Computed values

Task: estimate the DFT-HSE06 result for Ag$_{3}$LiCs$_{2}$Cl$_{4}$I$_{2}$ (space group P1, No. 1).
Answer: computed energy gap 3.8 eV

Q: What does r2SCANh give for KCsSe (space group F$\bar{4}$3m, No. 216)?
A: The computed energy gap is 2.7 eV.

Task: estimate the r2SCAN+rVV10 result for Ni$_{3}$Se$_{5}$O (space group R3, No. 146).
Answer: computed energy gap 0.0 eV

Q: What does TASK give for CdMg$_{3}$O$_{4}$ (space group Pmm2, No. 25) (on the lattice of Mg3ZnO4)?
A: The computed energy gap is 2.7 eV.

Experiment gives SnMgN2 (alloy, Fm-3m) a band gap of 2.3 eV.
Q: What does DFT (LDA) give for SnMgN$_{2}$ (space group P3m1, No. 156)?
A: The computed energy gap is 0.0 eV.

Experiment gives PdTe2 (P-3m1) a band gap of 0 eV (a metal, no gap).
Q: What does PBEsol+DMFT give for PdTe$_{2}$ (space group Pnnm, No. 58)?
A: The computed energy gap is 0.0 eV.

As measured, unstrained RuGe (B20 cubic, P213) has a band gap of 0.15 eV (ceramic, electrical resistivity).
Task: estimate the DFT-HSE06 result for FeSi-type RuGe (+2.25% biaxial strain in the (111) plane).
Answer: computed energy gap 0.6 eV

Q: What does DFT-r2SCAN give for FeCo5Al3Si3 (space group Imm2) (remark: doubtful)?
A: The computed energy gap is 0.0 eV.

Q: What does rev-vdW-DF2 give for Hf2PdAl3 (space group R-3m)?
A: The computed energy gap is 0.0 eV.

Task: estimate the DD-r2SCANH result for CaS$_{2}$ (space group I4/mcm, No. 140) (on the lattice of SrS2).
Answer: computed energy gap 2.8 eV

Task: estimate the rMS-RPBEl result for Tl$_{2}$PdF$_{6}$ (space group Fm$\bar{3}$m, No. 225).
Answer: computed energy gap 2.4 eV

Measurements on BaTiO3 (tetragonal perovskite) find a band gap of 3.2 eV (approximate value).
Q: What does DFT-r2SCAN give for BaTiO3 (space group R-3)?
A: The computed energy gap is 4.0 eV.

Q: What does DFT-HSE06 give for Sn$_{2}$SiGe$_{3}$ (space group Cm, No. 8)?
A: The computed energy gap is 0.4 eV.

Task: estimate the revTPSS result for Al$_{2}$CuMn (space group P4/mmm, No. 123).
Answer: computed energy gap 0.0 eV

Task: estimate the AM05 result for Cs5F4Cl (space group C2/m) (+3.38% shear strain between [100] and [010]).
Answer: computed energy gap 5.2 eV

Task: estimate the DFT-HSE06 result for Al$_{3}$BAs$_{4}$ (space group Pmm2, No. 25).
Answer: computed energy gap 1.5 eV